Computed values

Compound & Symmetry & Functional & Result & expt. \\
\hline
Co4F15 & P1, #1 & hybrid DFT (HSE06) & HSE06 band gap 2.27 eV & - \\
ScAlGe & Cmcm, #63 & DFT (PBE) & mean atomic volume 18.2 Å³/atom & - \\
Cs3LuBr6 & R-3c, #167 & DFT (r2SCAN) & calculated bandgap 5.14 eV & - \\
Cu2O & Pn-3m, #224 & DFT (r2SCAN) & net spin moment 0.00 μB/atom & - \\
LiSc2Cl6 & P42/mnm, #136 & DFT (r2SCAN) & formation enthalpy -2.28 eV/atom & - \\
(PHClF)(PClF2) & P1 & r²SCAN+D4 & mean atomic volume 20.8 Å³/atom & - \\
BaBiO2I & Cmcm, #63 & r²SCANh & formation enthalpy -2.02 eV/atom & - \\
ordered CsHg0.5Zn0.5F3 & P-6m2, #187 & hybrid DFT (HSE06) & calculated direct band gap 4.45 eV & - \\
CeCoPa2O8 & I4/mmm, #139 & r²SCAN+U & formation enthalpy -3.47 eV/atom & - \\
Li2Ca & P4/mmm & DFT (r2SCAN) & mean atomic volume 28.9 Å³/atom & Li2Ca (Fd-3m): volume = 28.94 Å³/atom (diffraction) \\
LiBO2 & Pna21, #33 & an optimally tuned hybrid & calculated bandgap 12.00 eV & LiBO2 (P21/c): optical gap = 7.56 eV (vacuum-UV transmission cutoff) \\
SnO & P31c, #159 & DFT (PBE) & crystallographic density Dx 5.39 g/cm³; formation energy ΔEcp relative to the most competing phases 64 meV per atom; cohesive energy per atom 4.34 eV/atom & SnO (P4/nmm): cohesive energy = 837.1 kJ/mol (standard enthalpy of atomisation at 298 K); SnO (tetragonal, PbO (red) type, P4/nmm): density = 6.4 g/cm³ (X-ray) \\
VWCl6 & P2/m, #10 & r²SCAN+U+rVV10 & net spin moment 0.00 μB/atom & - \\
Mg5N2S2 & P-3m1, #164 & DFT (r2SCAN) & calculated bandgap 1.43 eV & - \\
NaBaGdTe3 & Cmcm & DFT (PBE) & net spin moment 0.00 μB/atom & - \\
PbYCl5 & Cc & r²SCAN+rVV10 & crystallographic density Dx 4.52 g/cm³; formation energy ΔEcp relative to the most competing phases 16 meV per atom; cohesive energy per atom 4.15 eV/atom & - \\